When Sc2O (P63mc) is calculated with r²SCAN (remark: without LO-TO splitting), the maximum zone-center phonon frequency (no LO-TO splitting) is 416 cm-1. When CaCdGa3 (I-4m2) is calculated with GGA-PBEsol, the softest optical mode frequency at q = 0 (negative if unstable) is 55.97 cm-1. We ran LDA on GaAl$_4$N$_5$ (Immm, #71) and found that its theoretical energy gap is 2.93 eV. When CaAg$_3$B (P-6m2, #187) (lattice parameters set to CaPt$_3$B values) is calculated with r2SCAN+SOC, the DOS within ~0.2 eV of E$_F$ is 0.391 states/eV per atom. When SrIr$_2$Zn (R-3m, #166) is calculated with GGA-PBEsol, the softest optical mode frequency at q = 0 (negative if unstable) is 39.44 cm-1, the ρ$_{ab}$ (phonon-limited, 300 K) is 45.31 μΩ-cm, the e-ph resistivity at 300 K (I ∥ c) is 377.7 μΩ-cm, the electron-phonon mass enhancement parameter λ is 0.457 and the electron mean free path λ (300 K) is 5.402 nm. We ran r²SCAN on CoSc2 (I4/mcm) and found that its DOS within ~0.2 eV of E$_F$ is 1.107 states/eV per atom. We ran r2SCAN+rVV10 on Sn3O4 (P21/c) (+3.6% biaxial strain in the (100) plane) and found that its theoretical E$_g$ (direct) is 2.628 eV. We ran GGA-PBEsol on Ag$_2$ZnGeTe$_2$Se$_2$ (P1, #1) and found that its Voigt–Reuss–Hill shear modulus is 17.37 GPa, its isotropic Young's modulus in the Voigt–Reuss–Hill (VRH) scheme is 46.91 GPa, its polycrystalline Poisson's ratio ν (Hill average) is 0.350, its isotropic aggregate V$_P$ is 3.560 km/s, its isotropic aggregate V$_S$ is 1.709 km/s and its elastic-constant Debye temperature T$_D$ is 191.2 K. When 4Hb-tantalum disulphide (-0.5% isotropic strain within the (0001) plane) is calculated with optB88-vdW, the cell volume per atom is 19.3 Å^3/atom. Measurements on unstrained TaS2 (Fmm2) find a volume of 35.06 Å³/atom (diffraction). When Mn$_2$CdGe (I4mm, #107) is calculated with GGA-PBEsol, the DOS within ~0.2 eV of E$_F$ is 0.570 states/eV per atom, the mean Fermi velocity ⟨v$_F$⟩ is 2.371 10⁵ m/s, the Voigt–Reuss–Hill shear modulus is 59.26 GPa, the isotropic Young's modulus in the Voigt–Reuss–Hill (VRH) scheme is 155.8 GPa, the elastic stiffness coefficient c$_{11}$ is 286.8 GPa and the elastic stiffness coefficient c$_{12}$ is 38.74 GPa. We ran RPA@r2SCAN on PtLiZn (I4mm, #107) and found that its E$_{form}$ is -0.49 eV per atom. We ran MACE-MPA-0 (machine-learned potential) on CdZnSSe (R3m, #160) (remark: without LO-TO splitting) and found that its maximum zone-center phonon frequency (no LO-TO splitting) is 302 cm-1.